Simulation summary

[r2SCAN meta-GGA] nisbite (NiSb2): crystallographic density D_x = 7.92 g/cm^3, energy relative to competing phases = -22 meV/atom, cohesive energy of the solid = 3.44 eV/atom, electronic DOS g(E_F) = 0.42 per eV per atom; vs lab value: density 8 g/cm³ (nisbite, calculated from X-ray cell)
[r2SCAN meta-GGA] Al2 Se3 in Cc, No. 9: crystallographic density D_x = 3.81 g/cm^3, cohesive energy of the solid = 3.96 eV/atom; vs lab value: density 3.91 g/cm³ (monoclinic); Al2 Se3 (phase not stated): cohesive energy 3.93 eV per atom (heats of formation)
[r2SCANh] Ca4 Ge3 O10 in Cmce, No. 64: calculated bandgap energy = 5.40 eV
[r2SCAN meta-GGA] bcc Cr, spin-paired calculation: mean atomic volume = 11.3 Å³/atom; vs lab value: Cr (Im-3m): volume 11.99 Å³/atom (diffraction)
[r2SCAN meta-GGA] Ca4 Na3 O15 P3 Te1 in P6_3, No. 173: crystallographic density D_x = 3.34 g/cm^3, energy relative to competing phases = -3 meV/atom, cohesive energy of the solid = 5.30 eV/atom
[r2SCAN meta-GGA] NiAuSn in Pnma, (011) surface, no spin: specific surface energy = 1.09 J/m2
[r2SCAN meta-GGA] B8 O1(11-1) surface in Cm, No. 8 (remark: may be polar): specific surface energy = 2.70 J/m2
[r2SCAN meta-GGA] Au1 Gd1 Te2 in P-42_1m, No. 113: calculated bandgap energy = 0.55 eV
[r2SCAN meta-GGA] Cr1 La1 O4(010) surface in P2_1/c, No. 14: specific surface energy = 0.58 J/m2
[r2SCAN meta-GGA] MnNi2 in I41/amd: E_form = -0.19 eV/atom
[r2SCAN meta-GGA] alpha-B6O: shear modulus of elasticity = 220 GPa, elastic modulus (E) = 504 GPa; vs lab value: shear modulus 206 GPa (polycrystal), Young's modulus 459 GPa (ceramic, 298 K, with <1% B2O3, extrapolated to zero porosity)
[r2SCAN meta-GGA] C4 Nb1 Ti4 in I4/m, No. 87: E_form = -0.88 eV/atom
[r2SCAN meta-GGA] Cu1 N1 Zr3 in Cmcm, No. 63: calculated bandgap energy = 0.00 eV
[r2SCAN meta-GGA] B2 Ca3 Ni7(10-11) surface in R-3m, No. 166, spin-paired calculation: specific surface energy = 1.54 J/m2
[r2SCAN meta-GGA] Ga1 N3 Sr3 in P6_3/m, No. 176: mean atomic volume = 19.2 Å³/atom; vs lab value: volume 19.25 Å³/atom (235 K, diffraction)
[r2SCAN+U] triclinic NiV2O6: mean atomic volume = 10.9 Å³/atom; vs lab value: volume 10.88 Å³/atom (diffraction)
[r2SCAN meta-GGA] Nb3Al2 in I4/mmm, (110) surface: specific surface energy = 1.83 J/m2
[HSE06 hybrid DFT] O4 Sn2 Ti1 in P4_2/mbc, No. 135: calculated bandgap energy = 2.05 eV; vs lab value: optical gap 1.5 eV (roughly, the onset of the photovoltage, at an unstated temperature, by surface photovoltage spectroscopy, on a powder)
[HSE06 hybrid DFT] As2 Ba3 O8 in R-3m, No. 166: net magnetic moment μ = 0.00 μB per atom
[r2SCAN meta-GGA] Mo1 O12 W4 in I4/mmm, No. 139: maximum local magnetic moment = 1.23 μB, volume magnetization μ_0M = 0.14 T, absolute spin polarisation at the Fermi level = 24 %, min(E_non-FM) − E_FM = 31 meV per magnetic atom
[r2SCAN meta-GGA] Ge6 Pt7 Sc4 in Im-3m, No. 229: crystallographic density D_x = 11.59 g/cm^3, energy relative to competing phases = 29 meV/atom, cohesive energy of the solid = 5.59 eV/atom, electronic DOS g(E_F) = 0.44 per eV per atom
[r2SCAN+rVV10] O3 Pb2 Rb2 in I2_13, No. 199: B_0 = 26 GPa
[optB86b-vdW] TbThC in R3m: crystallographic density D_x = 9.55 g/cm^3, energy relative to competing phases = 21 meV/atom, electronic DOS g(E_F) = 1.07 per eV per atom
[HSE06 hybrid DFT] Cs1 Pt2 S3 in R-3m, No. 166: calculated direct gap E_g^dir = 2.21 eV, bandgap calculated with spin–orbit coupling (SOC) = 2.09 eV